Calculated properties

optB88-vdW gives MgZnO2 in P-4m2 (-0.75% biaxial strain in the (001) plane) a computed Eg (direct) of 2.056 eV. As measured, MgZnO2 (alloy, P63mc) has a band gap of 4.5 eV (film).
PET-OMat-S (machine-learned potential) gives BaSrGa4Te8 in C2 (+1.5% uniaxial strain along [001]) a strain-induced change in total energy of 0.672 meV per atom and a uniaxial stress (+ tensile, − compressive) of 0.400 GPa.
PET-OMat-S (machine-learned potential) predicts that Al4SbPAs2 in Pm (-3% biaxial strain in the (001) plane) has a lowest zone-center optical phonon frequency (negative if imaginary) of 46.92 cm^-1.
DFT (r2SCAN) predicts that cubic perovskite cesium germanium bromide has a mh* (harmonic average over directions) of 0.068 m_0.
PBE+D3(BJ) predicts that In2SeS in P-6m2 (+3% biaxial strain in the (0001) plane, other dimensions held) (remark: without LO-TO splitting) has a highest optical phonon frequency at Γ of 254 cm^-1.
DFT (r2SCAN) predicts that Ba2LaRuO6 in P-1 has a net magnetic moment μ of 0.30 μB per atom.
DFT (r2SCAN) gives α-cadmium indium selenide (-0.5% biaxial strain in the (001) plane) an a-axis length of 5.807 Å, a c lattice constant of 6.065 Å, a ρ_calc of 5.343 g/cm3, a mean NN distance of 2.616 Å, a minimum first-shell coordination distance d_min of Cd of 2.659 Å and a longest Cd bond length in the first coordination shell of 2.659 Å. When unstrained CdIn2Se4 (P-42m) is measured, a = 5.823 Å (298 K, a = c) and the density is 5.54 g/cm³ (direct experimental density, not x-ray).
DFT-PBEsol gives Y2ScInN4 in P2/m (-1.6% biaxial strain in the (001) plane) (remark: without LO-TO splitting) a highest optical phonon frequency at Γ of 590 cm^-1.
PBE+D3(BJ) gives InGaSe2 in R3m an a-axis length of 3.897 Å, a c lattice constant of 24.46 Å, a ρ_calc of 5.303 g/cm3 and a mean NN distance of 2.572 Å.
PET-OMat-S (machine-learned potential) gives quartz (silica) in P3121 (-0.5% biaxial strain in the (0001) plane) (remark: without LO-TO splitting) a highest optical phonon frequency at Γ of 1134 cm^-1. Measurements on unstrained SiO2 (P3221) find a highest zone-centre phonon of 1157 cm⁻¹ (1.5 K, infrared reflectivity fit).
hybrid DFT (HSE06) gives Nb3AsP2 in Fdd2 (remark: doubtful: it includes the strain energy of another functional's geometry) an E − E(C2 ordering) of 4.770 meV per atom.
EAM (force field) predicts that Mo3Al in Immm (+1.5% shear strain between [010] and [001]) has a strain-induced change in total energy of 0.865 meV per atom and a σ_shear of 1.145 GPa.
DFT-PBE predicts that MgZn4O5 in R3m (+4.5% biaxial strain in the (0001) plane) has an a-axis length of 3.419 Å, a c lattice constant of 38.68 Å, a ρ_calc of 4.653 g/cm3, a mean NN distance of 2.012 Å, a minimum first-shell coordination distance d_min of Mg of 2.002 Å and a longest Mg bond length in the first coordination shell of 2.046 Å.
DFT-PBEsol predicts that Ag3SnP7 in P21/m has a mh* (harmonic average over directions) of 0.525 m_0.
HSE06@PBE gives SnCdO2 in P4mm (on the lattice of SnZnO2) a computed band gap of 0.98 eV.
DFT (r2SCAN) gives HfZrN in Cmmm a lowest zone-center optical phonon frequency (negative if imaginary) of 28.81 cm^-1.
DFT (r2SCAN) gives rocksalt yttrium nitride in Fm-3m (remark: without LO-TO splitting) a highest optical phonon frequency at Γ of 205 cm^-1.
GFN1-xTB (tight binding) predicts that GeC (germanium carbide) in P63/mmc (remark: doubtful: it relaxed to a cell whose proportions differ from the given one's by over 8%) has an atomic volume of 19.2 Å³/atom.
PBE+D3(BJ) predicts that V2S3Se in P-6m2 (+1.5% biaxial strain in the (0001) plane) has an ε⊥ (normal to the (0001) plane) of -0.697 %.
DFT-PBEsol predicts that KYSn2O6 in Amm2 (at 5 GPa) has a mh* (harmonic average over directions) of 1.556 m_0.
DFT-PBE gives Ti2P in P-62m a D(E) averaged from about 0.2 eV below to about 0.2 eV above EF of 0.879 states/eV per atom.
HSE06@PBE gives Ge3Hf3N8 in R3 a computed band gap of 2.33 eV.
DFT (r2SCAN) gives TlSe in P63/mmc (+1% biaxial strain in the (0001) plane) an ε⊥ (normal to the (0001) plane) of -0.899 %.
DFT-PBEsol predicts that zinc-blende InP in F-43m (+1.2% biaxial strain in the (001) plane) has a ρ_calc of 4.719 g/cm3, a mean NN distance of 2.554 Å, a minimum first-shell coordination distance d_min of P of 2.554 Å, a longest P bond length in the first coordination shell of 2.554 Å and an ε⊥ (normal to the (001) plane) of -1.353 %. In the lab, unstrained InP (F-43m) shows a density of 4.78 g/cm³ (single crystal, 298 K).
DFT-PBEsol gives Mn3Sn in I4/mmm (+1.2% biaxial strain in the (001) plane) a D(E) averaged from about 0.2 eV below to about 0.2 eV above EF of 0.617 states/eV per atom, a Fermi velocity averaged over the Fermi surface of 2.633 10⁵ m/s, a spin polarization P close to the Fermi level of -65.55 %, a largest on-site spin moment of 3.113 Bohr magnetons, a strain-induced change in total energy of 2.464 meV per atom and an average of the two in-plane principal stresses (tension taken as positive) of 2.541 GPa. Experimentally, unstrained Mn3Sn (hexagonal, AB-stacked breathing kagome, P63/mmc) has an ordered moment of 3 μB (for Mn, neutron diffraction).
DFT-PBEsol gives Lu2CdS4 thiospinel a longitudinal sound velocity vl (polycrystalline) of 4.217 km s⁻¹, a transverse wave speed cT in a polycrystalline solid of 2.026 km s⁻¹ and an elastic-constant Debye temperature TD of 236.9 K.
PBE+U predicts that Co5AgF12 in Cmmm has a ΔHf of -2.20 eV atom⁻¹.
DFT-PBE predicts that LaNi4B4 in P42/n has an a-axis length of 7.335 Å and a c lattice constant of 3.690 Å.
DFT-PBE predicts that HfTi3N2 in Amm2 has a D(E) averaged from about 0.2 eV below to about 0.2 eV above EF of 0.470 states/eV per atom.
DFT-PBEsol gives LiAlO2 (lithium aluminate) in R3m an atomic volume of 8.8 Å³/atom. In experiments on LiAlO2 (P41212), the volume is 10.43 Å³/atom (345 K, diffraction).
DFT-PBEsol predicts that FePI in Pmn21 (-1% uniaxial strain along [010]) has a lowest zone-center optical phonon frequency (negative if imaginary) of 116.9 cm^-1.
DFT-PBE gives Sm3Co4Sn2As2 in Immm (remark: 4f levels left out) a computed lowest unoccupied minus highest occupied band energy on the Brillouin-zone sampling grid (can exceed the band gap, 0 if smaller than 0.1 eV) of 0.00 eV.